Calculated properties

Crystal & Space group & Case & lab value & Theory & Remark & Result \\
\hline
TaNb$_3$Mo$_2$ & No. 164 & shear strain of +1.5% between the [0001] and [1-100] directions & - & PBEsol & - & DOS near E$_F$ (about ±0.2 eV) 0.842 states/eV per atom; strain energy per atom 0.738 meV atom⁻¹; stress in shear 0.988 GPa \\
LaSbN$_2$I$_2$ & No. 25 & at 2 GPa & - & PBE+D3(BJ) & doubtful & DOS near E$_F$ (about ±0.2 eV) 0.246 states/eV per atom \\
B2 AlRu & - & - & shear modulus = 106 GPa (polycrystal, experimental column of Table 8), Young's modulus = 267 GPa & optB88-vdW & - & DOS near E$_F$ (about ±0.2 eV) 0.814 states/eV per atom; average v$_F$ 5.424 10⁵ m/s; VRH shear modulus G 103.0 GPa; VRH Young's modulus 263.8 GPa; C11 313.4 GPa; C12 143.7 GPa \\
Ge$_3$C & No. 12 & - & - & PBEsol & - & DOS near E$_F$ (about ±0.2 eV) 0.060 states/eV per atom \\
CoZn & No. 187 & (0001) plane strained biaxially by +0.75% & - & PBE & - & DOS near E$_F$ (about ±0.2 eV) 1.140 states/eV per atom; average v$_F$ 2.576 10⁵ m/s; degree of spin polarisation around E$_F$ -67.62 %; largest atomic spin magnetic moment 1.441 μB; strain energy per atom 1.264 meV atom⁻¹; mean in-plane normal stress in the tension-positive convention 2.056 GPa \\
PdSi (palladium monosilicide) & No. 129 & - & - & PBEsol & - & DOS near E$_F$ (about ±0.2 eV) 0.254 states/eV per atom; average v$_F$ 6.999 10⁵ m/s \\
SnReSe$_4$ & No. 187 & under biaxial strain of +1.6% in the (0001) plane, other dimensions fixed & - & rev-vdW-DF2 & - & DOS near E$_F$ (about ±0.2 eV) 0.510 states/eV per atom; strain energy per atom 5.689 meV atom⁻¹; mean in-plane normal stress in the tension-positive convention 2.608 GPa \\
WC-type tungsten mononitride & - & - & - & rSCAN & - & DOS near E$_F$ (about ±0.2 eV) 0.486 states/eV per atom; average v$_F$ 7.423 10⁵ m/s; ΔE relative to the WZ phase -32.96 meV atom⁻¹ \\
ZrV4N5 & Immm & on the lattice of ZrTi4N5 & - & r2SCAN & - & DOS near E$_F$ (about ±0.2 eV) 0.747 states/eV per atom \\
CuGe3Te4 & Cmmm & - & - & LDA & - & DOS near E$_F$ (about ±0.2 eV) 0.432 states/eV per atom \\
HfCoPtSi$_2$ & No. 67 & cell parameters taken from HfCoNiSi$_2$ & - & LDA & - & DOS near E$_F$ (about ±0.2 eV) 0.454 states/eV per atom \\
TiMo$_2$NiSi$_4$ & No. 6 & - & - & rev-vdW-DF2 & - & DOS near E$_F$ (about ±0.2 eV) 0.500 states/eV per atom \\
cubic double perovskite strontium ferromolybdate & - & at 2 GPa & - & PBEsol & doubtful & DOS near E$_F$ (about ±0.2 eV) 0.162 states/eV per atom; degree of spin polarisation around E$_F$ -94.45 %; largest atomic spin magnetic moment 3.515 μB \\
Sb & Pm-3m & at 1 GPa & - & PBE & doubtful & DOS near E$_F$ (about ±0.2 eV) 0.492 states/eV per atom \\
BaTi$_2$HfO$_6$ & No. 123 & at 4 GPa & - & PBEsol & - & DOS near E$_F$ (about ±0.2 eV) 0.447 states/eV per atom \\
RuPt & No. 123 & - & - & r2SCAN & - & DOS near E$_F$ (about ±0.2 eV) 1.330 states/eV per atom; average v$_F$ 4.885 10⁵ m/s \\
TaN (tantalum nitride) & No. 186 & at 8 GPa & - & PBEsol & - & DOS near E$_F$ (about ±0.2 eV) 0.208 states/eV per atom \\
VNbS$_4$ & No. 65 & - & - & PBE & - & DOS near E$_F$ (about ±0.2 eV) 0.654 states/eV per atom \\
MnSbO$_3$ & No. 160 & (0001) plane strained biaxially by -3% & - & revTPSS & doubtful & DOS near E$_F$ (about ±0.2 eV) 0.129 states/eV per atom; degree of spin polarisation around E$_F$ 99.83 % \\
GeSiCSn & No. 31 & - & - & LDA & - & DOS near E$_F$ (about ±0.2 eV) 0.279 states/eV per atom \\
Pb2HfNbO6 & P4/mmm, tetragonal & (001) biaxial strain, ε = +0.75% & - & optB88-vdW & - & DOS near E$_F$ (about ±0.2 eV) 0.395 states/eV per atom; mean in-plane normal stress in the tension-positive convention 2.453 GPa \\
IrAl$_2$ & No. 139 & - & - & PBEsol & - & DOS near E$_F$ (about ±0.2 eV) 0.338 states/eV per atom; average v$_F$ 5.348 10⁵ m/s \\
rock-salt ZnS & Fm-3m & - & - & LDA & doubtful & DOS near E$_F$ (about ±0.2 eV) 0.158 states/eV per atom \\
MgSnAs$_2$ & No. 160 & - & - & PBE & doubtful & DOS near E$_F$ (about ±0.2 eV) 0.076 states/eV per atom \\